Calculated properties

When tetragonal CaMg2Al2 in I4/mmm is calculated with r2SCAN, the lowest Γ-point phonon frequency excluding acoustic modes (imaginary reported as negative) is 130.6 cm-1. When monoclinic KCuH2 in C2/m is calculated with MS1, the calculated Eg^dir is 1.905 eV. We ran r2SCAN+D3(BJ)-ATM on tetragonal SrAgSCl in P4/nmm (uniaxial strain ε = -1.2% along [001]) and found that its lowest Γ-point phonon frequency excluding acoustic modes (imaginary reported as negative) is 41.98 cm-1, its ⟨ε∞⟩ is 5.124 and its long-wavelength refractive index n∞ averaged over polarisation directions is 2.264. We ran PBEsol+U on MgZn2O3 in I-4m2 and found that its cell volume per atom is 11 Å^3/atom. We ran PET-OMat-S (machine-learned potential) on GeSi2 in P3m1 and found that its E_form is 0.0 eV/atom. We ran r2SCAN+SOC on monoclinic ScZrIr2 in C2/m and found that its average DOS within approximately ±0.4 eV of the Fermi level is 0.544 states/eV per atom. We ran HSE06+BSE on orthorhombic SrHfO3 (strontium hafnate) in Cmcm ((001) biaxial strain, ε = +1.5%) and found that its ground-state direct-exciton binding energy is 0.458 eV and its refractive index at 589 nm including excitonic effects is 2.100. We ran HSE12s on scheelite-type lutetium orthovanadate in I41/a and found that its calculated Eg^dir is 4.465 eV. In the lab, LuVO4 (I41/amd) shows a band gap of 3.87 eV (luminescence excitation spectra). When monoclinic Ga2S3 (gallium(III) sulfide) in C2/m is calculated with rVV10, the cell volume per atom is 23 Å^3/atom. When Ga2S3 (Cc) is measured, the volume is 21.34 Å³/atom (294 K, diffraction). When monoclinic CsRb3AuICl2 in Pm is calculated with CAM-B3LYP, the calculated Eg^dir is 6.282 eV. When orthorhombic Na4BrCl3 in Amm2 is calculated with r2SCAN, the E_form is -1.9 eV/atom. We ran rVV10 on rhombohedral TaS2 (tantalum disulfide) in R-3m (uniaxial strain ε = -1.6% along [1-100]) and found that its cell volume per atom is 20 Å^3/atom. In the lab, unstrained TaS2 (Fmm2) shows a volume of 35.06 Å³/atom (diffraction). We ran PBE0 on stannite Cu2HgGeS4 in I-42m (-0.75% uniaxial strain along [110]) and found that its calculated Eg^dir is 1.900 eV, its strain energy is 0.319 meV/atom and its axial stress under uniaxial loading (tensile positive) is -0.676 GPa. As measured, unstrained Cu2HgGeS4 (high-temperature orthorhombic, Pmn21) has a band gap of 1.6 eV. When cubic NiIn2 in Fm-3m is calculated with r2SCAN, the a-axis length is 6.165 Å, the density is 8.173 g/cm3, the ⟨dNN⟩ is 2.670 Å and the mean bond length at the Ni site for 8-fold coordination is 2.670 Å. We ran RS-DDH on orthorhombic KHg2AlS4 in I222 (at a pressure of 1 GPa) and found that its calculated Eg^dir is 3.162 eV. When Heusler TiCo2Al in Fm-3m (+1.2% biaxial strain in the (001) plane) is calculated with r2SCAN, the calculated E_gap is 0.0 eV. We ran LDA on orthorhombic ScHgGaAl in Pmmm (remark: without LO-TO splitting) and found that its top zone-centre optical mode is 290 cm-1. When monoclinic AuAg4Sn in C2/m is calculated with HSE06, the calculated E_gap is 0.0 eV. We ran LDA+SOC on ScSiSe3 in R-3 and found that its electron effective mass m* is 1.01 mₑ. When rhombohedral HfPt2Se6 in R-3 (keeping the HfPt2S6 lattice) is calculated with HSE06+D3(BJ), the calculated Eg^dir is 1.244 eV. When SrK2S2 in P-3m1 is calculated with HSE06, the calculated E_gap is 3.6 eV. We ran HSE06 on Ta2NbCN2 in Pm and found that its bulk modulus is 311 GPa. When fluorite CdF2 in Fm-3m (-0.75% uniaxial strain along [111]) is calculated with r2SCAN, the cell volume per atom is 13 Å^3/atom. As measured, unstrained CdF2 (Fm-3m) has a volume of 13.03 Å³/atom (diffraction). We ran PBEsol on monoclinic CsRbTl2Hg2S4 in P2 ((001) biaxial strain, ε = +1%) and found that its cell volume per atom is 34 Å^3/atom.